We ran PBE on Co4TmC4 (P42/n) and found that its lattice parameter along the a axis is 6.992 Å and its c is 3.589 Å.
When Ni3Co3Fe2 (P-4m2) is calculated with PBEsol, the lattice parameter along the a axis is 3.505 Å, the c is 6.876 Å, the ρ is 9.131 g/cm³, the average nearest-neighbor distance ⟨dNN⟩ is 2.448 Å, the minimum first-shell distance around Co is 2.447 Å and the longest Co bond length in the first coordination shell is 2.479 Å.
When ordered Sn0.25Ge0.5Si0.25O2 (Cmmm) is calculated with PBEsol, the lattice parameter along the a axis is 6.235 Å, the cell length b is 6.347 Å, the c is 5.866 Å, the ρ is 6.010 g/cm³ and the average nearest-neighbor distance ⟨dNN⟩ is 1.861 Å.
When RuZrSr2O6 (I4/m) is calculated with PBEsol, the lattice parameter along the a axis is 5.629 Å, the c is 8.073 Å, the ρ is 6.018 g/cm³, the average nearest-neighbor distance ⟨dNN⟩ is 2.109 Å, the minimum first-shell distance around Zr is 2.063 Å and the longest Zr bond length in the first coordination shell is 2.065 Å.
We ran PBEsol on Ga6N5P (Cm) (+4.5% uniaxial strain along [010]) and found that its lattice parameter along the a axis is 16.92 Å, its cell length b is 3.427 Å, its c is 5.335 Å, its ρ is 5.577 g/cm³, its average nearest-neighbor distance ⟨dNN⟩ is 1.983 Å and its minimum first-shell distance around P is 2.228 Å.
We ran PBEsol on SnVSr2S6 (P-3m1) and found that its lattice parameter along the a axis is 6.558 Å, its c is 5.923 Å, its ρ is 4.044 g/cm³, its average nearest-neighbor distance ⟨dNN⟩ is 2.587 Å, its minimum first-shell distance around Sr is 3.263 Å and its longest Sr bond length in the first coordination shell is 3.281 Å.
When ordered Ga0.5Al0.5N (Pmn21) is calculated with PBEsol, the lattice parameter along the a axis is 3.147 Å, the cell length b is 5.449 Å, the c is 5.093 Å, the ρ is 4.743 g/cm³, the average nearest-neighbor distance ⟨dNN⟩ is 1.902 Å and the minimum first-shell distance around N is 1.886 Å.
When La2O2Te (I4/mmm) (-1% biaxial strain in the (001) plane) is calculated with PBE, the lattice parameter along the a axis is 4.095 Å, the c is 13.29 Å, the ρ is 6.518 g/cm³, the average nearest-neighbor distance ⟨dNN⟩ is 2.622 Å, the minimum first-shell distance around Te is 3.580 Å and the longest Te bond length in the first coordination shell is 4.540 Å. In the lab, unstrained La2O2Te (I4/mmm) shows a = 4.113, c = 13.08 Å (diffraction).